DFT results

Compound & Symmetry & System & measured & Theory & Calculated band gap [eV] \\
\hline
rocksalt barium selenide & Fm3̄m & - & band gap 3.42 eV (NaCl structure, 2 K, indirect, X-Gamma) & SCAN & 2.32 \\
intermetallic BaZn & R3̄m & - & - & DFT-LDA & 0.00 \\
BN & F-43m & +1% biaxial strain in the (001) plane & unstrained BN (zinc blende, F-43m): band gap 6.36 eV (8 K, luminescence excitation spectroscopy) & GW (G₀W₀@PBE) & 5.76 \\
BaAlSiH & P3m1 & - & - & HSE06 hybrid DFT & 1.14 \\